Computed values

Calculations on MoAl4 (I4/m, No. 87) with PBEsol+DMFT yield a highest long-lived on-site d-electron moment in the paramagnetic (PM) phase of 0.193 μB, a maximum instantaneous local moment of a d shell of 1.714 μB and an effective mass enhancement of 1.102.
With HSE06 hybrid DFT, we obtain for GaAlNP (P3m1, No. 156) a cell volume per atom of 15 Å^3/atom.
With PET-OMAD-S (machine-learned potential), we obtain for MoV2TaC4 (Pmm2) a formation enthalpy of -0.4 eV atom⁻¹.
Calculations on Ga2Al3P2Sb3 (R3m, No. 160) (1.5 GPa) with HSE06 hybrid DFT (remark: without LO-TO splitting) yield a highest optical phonon frequency at Γ of 397 cm⁻¹.
Calculations on HZO (HfZrO4) (Cmmm, No. 65) ((100) in-plane biaxial strain of +0.5%) with PET-MAD-S 1.6 (machine-learned potential) yield a strain-induced change in total energy of 1.068 meV per atom and a mean in-plane stress (negative in compression) of 2.704 GPa.
Calculations on ceria (cerium dioxide) (Fm-3m, No. 225) (+1.5% shear, axes [001] and [110]) with optB88-vdW yield a strain-induced change in total energy of 0.177 meV per atom and a shear stress τ of 0.291 GPa.
With r2SCAN meta-GGA, we obtain for SrNiCl6 (R-3m, No. 166) a formation enthalpy of -1.4 eV atom⁻¹.
Calculations on Ga3AlSb2As2 (Amm2, No. 38) with mBJ (remark: doubtful) yield a conduction-band effective mass of 0.08 mₑ.
Calculations on rock-salt aluminium phosphide with r2SCAN meta-GGA yield a formation enthalpy of -0.4 eV atom⁻¹. Measurements on AlP (zinc blende, F-43m) find a formation enthalpy of -167 kJ/mol (298 K).
With EAM (force field), we obtain for WMoPt4 (P4/mmm) (+0.8% uniaxial strain along [001]) a lowest q = 0 optical phonon frequency ν_opt (minus sign if imaginary) of 46.36 cm⁻¹.
Calculations on AuCu (Pm-3m, No. 221) with OFR2 yield a formation enthalpy of 0.0 eV atom⁻¹. Experiment gives AuCu (AuCu I, P4/mmm) a formation enthalpy of -17.9 kJ/mol (298 K).
With HSE06 hybrid DFT, we obtain for Ba2MgAu (P4/mmm, No. 123) a formation enthalpy of -0.3 eV atom⁻¹.
Calculations on WMo (Fd-3m, No. 227) with GGA-PBEsol yield a bulk resistivity at room temperature of 6 micro-ohm cm.
Calculations on In3GaP3Sb (R3m, No. 160) with GGA-PBEsol yield a cell volume per atom of 26 Å^3/atom.
With HSE06 hybrid DFT, we obtain for Ga2AlPSb2 (P3m1) (+1.5% uniaxial strain along [1-100], other dimensions held) a density of states within about 0.2 eV of the Fermi energy of 0.016 states/eV per atom.
Calculations on CaCuIn2 (Cmcm) with HISS yield a cell volume per atom of 22 Å^3/atom. When CaCuIn2 (Cmcm) is measured, the volume is 22.09 Å³/atom (diffraction).
With PBEsol on HSE06 bands + SOC, we obtain for half-Heusler TaRhSn ((001) in-plane biaxial strain of +1.5%) a Tr(μh)/3 at T = 300 K of 70.56 cm²/(V s), a 300 K average hole mobility in the plane of the applied strain of 63.36 cm²/(V s) and a μh,⊥ (⊥ to strained plane, T = 300 K) of 84.95 cm²/(V s).
Calculations on CaBiBS4 (C2/m, No. 12) with r2SCAN meta-GGA yield a cell volume per atom of 24 Å^3/atom.
Calculations on RbIn2TlSe4 (P-6m2) (+2% biaxial strain in the (10-10) plane) with HSE06 hybrid DFT yield a calculated E_gap of 1.4 eV.
With r2SCAN+D3(BJ), we obtain for lithium iodide (LiI) (P-3m1, No. 164) (uniaxially strained by -0.5% along [1-100]) a cell volume per atom of 32 Å^3/atom. In experiments on unstrained LiI (Fm-3m), the volume is 27.00 Å³/atom (diffraction).
Calculations on SrScZn2Ga2 (P-3m1, No. 164) with GGA-PBEsol yield a lowest q = 0 optical phonon frequency ν_opt (minus sign if imaginary) of 89.51 cm⁻¹.
With HSE06 hybrid DFT, we obtain for TaWCo6 (P4/mmm, No. 123) a calculated E_gap of 0.0 eV.
With vdW-DF-cx, we obtain for TiZrMoSi6 (P2, No. 3) (remark: doubtful: it includes the strain energy of another functional's geometry) a formation enthalpy of -0.6 eV atom⁻¹.
With DFT-LDA, we obtain for Al2S2Se (C2/m, No. 12) (remark: doubtful) a conduction-band effective mass of 0.51 mₑ.